Computed values

ZnSc2GeN4 in I-4, tetragonal, same cell size and shape as ZnSc2SnN4
functional: WC
calculated band gap: 2.5 eV

magnesium yttrium scandium arsenide (MgY2ScAs) in P4/mmm, tetragonal
functional: r2SCAN
lowest optical phonon at the zone centre (negative if imaginary): 75.65 cm⁻¹

monoclinic Ga2O3, under biaxial strain of +1.2% in the (100) plane
functional: PBEsol
volume: 11 Å³ per atom
lab value: unstrained Ga2O3 (C2/m): volume 10.44 Å³/atom (273 K, diffraction)

Be2SeTe in I-42d, +0.75% biaxial strain in the (100) plane
functional: r2SCAN
lattice constant c: 10.89 Å
density: 4.666 g/cm³
mean distance to the nearest neighbour: 2.309 Å
shortest distance from Te to its first shell of neighbours: 2.439 Å
longest distance from Te to its first shell of neighbours: 2.441 Å
strain normal to the (100) plane: -0.580 %